Computed values

Within GGA-PBE, alpha-quartz BeF2 in P3121 is found to have a calculated maximum gap around the Fermi energy of 8.226 eV and a calculated electronic gap between occupied and empty levels of 8.226 eV.
S substituting for N (site 2 of 4) in α-Si3N4 in P31c (1 in 16) was studied in PW91, where its calculated maximum gap around the Fermi energy equals 3.325 eV and its calculated electronic gap between occupied and empty levels equals 0.000 eV. Experimentally, undoped Si3N4 (P31c) has an optical gap of 5.6 eV (powder, diffuse reflectance edge).
The C(N) defect (site 1 of 2) in hexagonal boron nitride in P-6m2, hexagonal (doped with 5.56% carbon) was studied in r2SCAN+rVV10, where its calculated maximum gap around the Fermi energy equals 3.146 eV and its calculated electronic gap between occupied and empty levels equals 1.021 eV. Experimentally, undoped BN (P-6m2) has an optical gap of 6.04 eV (deep-UV cryogenic micro-photoluminescence of the exciton).
The Ga(Zn) defect in hexagonal Mg2ZnO3 in P-6m2, hexagonal (1 of 6 replaced) was studied in revTPSS, where its calculated maximum gap around the Fermi energy equals 1.722 eV and its calculated electronic gap between occupied and empty levels equals 0.000 eV.
Within GGA-PBE, the O(i)^0 defect in tetragonal aluminium nitride in I4/mmm, tetragonal ((001)-oriented, in-plane biaxial strain of -2%, supercell size 32 atoms) is found to have a calculated maximum gap around the Fermi energy of 4.443 eV and a calculated electronic gap between occupied and empty levels of 4.443 eV. When AlN (phase not stated) is measured, the band gap is 6.09 eV (10 K, strain-free).
Within mBJ, rutile germanium oxide is found to have a calculated maximum gap around the Fermi energy of 3.642 eV and a calculated electronic gap between occupied and empty levels of 3.642 eV. Experimentally, it has a band gap of 4.68 eV (rutile, 10 K, optical absorption).
tetragonal MgCdTe2 in P-4m2, tetragonal was studied in GGA-PBEsol, where its calculated maximum gap around the Fermi energy equals 1.423 eV and its calculated electronic gap between occupied and empty levels equals 1.423 eV.
The N(O) defect (site 2 of 3) in monoclinic GeSi2O6 in C2, monoclinic (doped with 16.7% nitrogen) was studied in GGA-PBE, where its calculated maximum gap around the Fermi energy equals 3.155 eV and its calculated electronic gap between occupied and empty levels equals 0.784 eV.
The Si(B) defect (next to 5 B and 1 P) in rhombohedral boron subphosphide in R-3m, rhombohedral (1 of 24 replaced) was studied in r²SCAN, where its calculated maximum gap around the Fermi energy equals 2.100 eV and its calculated electronic gap between occupied and empty levels equals 0.000 eV. In the lab, undoped B6P (R-3m) shows a band gap of 3.3 eV (300 K, indirect).
Within GGA-PBE, cubic dicopper oxide in Pn-3m, cubic is found to have a calculated maximum gap around the Fermi energy of 0.473 eV and a calculated electronic gap between occupied and empty levels of 0.473 eV. Experiment gives Cu2O (Pn-3m) a band gap of 2.17 eV (0 K).
Within HSE06@PBE, the Nb(Ta)^0 defect in rhombohedral Li2TaNbO6 in R3, rhombohedral (calculated in a cell of 40 atoms) is found to have a calculated maximum gap around the Fermi energy of 5.474 eV and a calculated electronic gap between occupied and empty levels of 5.474 eV.
Within HSE, a neutral Y interstitial in YPtSb in F-43m (48-atom cell) (remark: doubtful: the moment doesn't fit the electron count, so bands are partly filled on this k-mesh) is found to have a calculated maximum gap around the Fermi energy of 0.567 eV, a calculated electronic gap between occupied and empty levels of 0.000 eV, a total spin magnetic moment of the cell of 2 Bohr magnetons and a maximum local spin moment of 0.295 Bohr magnetons. In the lab, undoped YPtSb (F-43m) shows a band gap of 0.16 eV (high-temperature resistivity).